1. Cu2Ni2Co (#160), -1.5% biaxial strain in the (0001) plane: r²SCAN volume 10.7 Å³ per atom
2. TaGe (#216): AM05 volume 24.1 Å³ per atom
3. AgSn3 (P-6m2): PBE volume 25.3 Å³ per atom
4. Ca4KAsO3 (#187), -1% biaxial strain in the (10-10) plane: PBE volume 24.2 Å³ per atom
5. AlAgPCl (#160): PBE+D3(BJ) volume 18.9 Å³ per atom
6. In2BSb3 (P-3m1), -1% biaxial strain in the (11-20) plane: PET-OMAD-S (machine-learned potential) volume 23.0 Å³ per atom
7. lonsdaleite germanium: LDA volume 21.8 Å³ per atom; vs observed: Ge (Fd-3m): volume 22.63 Å³/atom (298 K, diffraction)
8. MoW5NbTa (#160), -1.6% biaxial strain in the (0001) plane: SevenNet-l3i5 (machine-learned potential) volume 16.3 Å³ per atom
9. Al4TeSe2S (#156), -1.5% biaxial strain in the (0001) plane: LDA volume 24.1 Å³ per atom
10. SrZrCO (P3m1): PBEsol volume 18.6 Å³ per atom
11. CdCl2 (cadmium(II) chloride) (#166), -2% uniaxial strain along [11-20]: PBE+D3(BJ) volume 24.8 Å³ per atom; vs observed: unstrained CdCl2 (R-3m): volume 24.94 Å³/atom (diffraction)
12. wurtzite aluminum arsenide (#186): PBEsol volume 23.0 Å³ per atom; vs observed: AlAs (F-43m): volume 22.67 Å³/atom (diffraction)
13. VCoPb2O6 (#25): PBEsol volume 13.2 Å³ per atom
14. Al8CuPtIr2 (#21), -1.2% uniaxial strain along [001]: PBEsol volume 15.5 Å³ per atom
15. CuNi (#187): r²SCAN volume 10.9 Å³ per atom
16. PbSnI4 (R-3m): LDA volume 38.4 Å³ per atom